Simulation summary

DFT (PBEsol) gives Hg₂PdZn [#25] ((001) biaxial strain, ε = -1.5%) a volume of 17 Å³/atom.
GFN1-xTB (tight binding) gives AlB₃N₄ [#160] (external pressure of 3 GPa) a volume of 7 Å³/atom.
DFT (PBEsol) predicts that C₇Ta₆V [#71] has a volume of 11 Å³/atom.
PET-OMat-S (machine-learned potential) gives fcc Sb [Fm-3m] a volume of 27 Å³/atom. As measured, it has a volume of 24.49 Å³/atom (diffraction).